First-principles data

Compound; Symmetry; Case; Theory; Remark; Result; observed
Cd2SSe; P-4m2; +1% uniaxial strain along [001]; Stillinger-Weber (force field); -; "E_strain 0.617 meV per atom; uniaxial stress (+ tensile, − compressive) 0.758 GPa"; -
body-centered cubic rubidium; -; at 3 GPa; PBEsol; -; "unit-cell edge length a 4.791 angstrom; crystal density 2.581 g/cm3; mean nearest-neighbour distance 4.149 angstrom; distance from rubidium to the closest atom in its first coordination shell 4.149 angstrom; maximum distance from Rb to its first-shell neighbors 4.149 angstrom; volumetric change -36.18 %"; "Rb (Im-3m) at ambient pressure: density = 1.533 g/cm³ (293 K, X-ray); Rb (bcc, A2, Im-3m) at ambient pressure: a = 5.62 Å (100 K)"
ordered ZnS0.5Te0.5; P3m1, no. 156; +1% biaxial strain in the (0001) plane; PET-OMat-S (machine-learned potential); -; average volume per atom 25 A^3/atom; -
half-Heusler hafnium nickel tin; -; +2.4% biaxial strain in the (001) plane; LDA; -; theoretical direct band gap 0.960 eV; -
zinc blende gallium(III) phosphide; F-43m, no. 216; at 2 GPa; PBEsol; -; average volume per atom 20 A^3/atom; GaP (F-43m) at ambient pressure: volume = 20.24 Å³/atom (diffraction)
InAl2NAs2; I-4m2, no. 119; +1% biaxial strain in the (001) plane; PBEsol; -; "E_strain 1.483 meV per atom; avg. in-plane stress (+ = tension) 1.276 GPa"; -
HfVNbN3; I4mm, no. 107; -; PET-MAD-S 1.6 (machine-learned potential); without LO-TO splitting; ω_max(Γ) 641 cm⁻¹; -
KNbS2; P63/mmc, no. 194; -; PET-OMAD-S (machine-learned potential); -; "Voigt–Reuss–Hill shear modulus 40.29 GPa; Young's modulus (Voigt–Reuss–Hill average) 102.5 GPa; elastic stiffness constant C11 121.6 GPa; elastic stiffness constant C12 60.73 GPa; elastic stiffness constant C13 37.08 GPa; elastic stiffness constant C33 160.2 GPa"; -